cubic BaSnO3 [Pm-3m], Nb substituting for Sn, 1 in 7 | DFT-PBEsol | lattice constant a 4.154 Å | mean distance from the doped site to its 6 nearest neighbours 1.994 Å | change in volume per atom 1.395 %
gallium(II) sulfide [P-6m2, No. 187], 2D sheet, 3 layers | PBE+D3(BJ) | ionization energy 5.82 eV; vs measured: GaS (P63/mmc): ionisation energy = 6.5 eV (ultraviolet photoemission in ultrahigh vacuum)
rutile tin dioxide [P4$_{2}$/mnm, No. 136], (001) face, 4.9 Å film | rigid-ion Morse (force field) | surface energy 2.68 J/m²
K2SbNbO6 [Pmm2], neutral K vacancy, 40-atom cell | DFT-r2SCAN | mean outward shift of the defect site's first shell of neighbours 0.034 Å | largest shift of a host atom 0.054 Å
Sr$_{2}$SnTiO$_{6}$ [P4mm, No. 99] | SevenNet-l3i5 (machine-learned potential) | volume 13.2 Å³ per atom
Hf2GeSiO8 [I-4], neutral O vacancy (next to 1 Si), 24-atom cell | DFT-PBE | largest shift of a host atom 0.206 Å
silicon carbide [P6$_{3}$/mmc, No. 194], (10-10) face, 4.9 Å film | WC (remark: doubtful: it includes the strain energy of another functional's geometry) | surface energy 2.86 J/m²; vs measured: SiC (phase not stated): mean surface energy = 2.8 J/m² (ceramic)
Si4C [R3m] | DFT (LDA) | density of states within about 0.2 eV of the Fermi level 0.111 states/eV per atom
PtIrGeSi [Pmn2$_{1}$, No. 31], (100) face, 7.2 Å film | DFT-PBE (remark: doubtful: it includes the strain energy of another functional's geometry) | surface energy 1.68 J/m²
lithium thiogallate, (11-20) thin film, about 8 Å thick (on the ordered crystal's own axes) | DFT-PBEsol | calculated smallest direct gap 2.085 eV
silver, (001) thin film, about 10 Å thick, with Fe for the outermost Ag | DFT (LDA) | density of states within about 0.2 eV of the Fermi level 1.340 states/eV per atom | spin polarisation near the Fermi level -77.17 % | largest spin moment on one atom 3.057 μB
Hf$_{5}$C$_{2}$N$_{3}$ [C2/m, No. 12], neutral Hf vacancy (next to 6 C), 30-atom cell, from the pure elements | DFT-PBEsol | formation energy 8.14 eV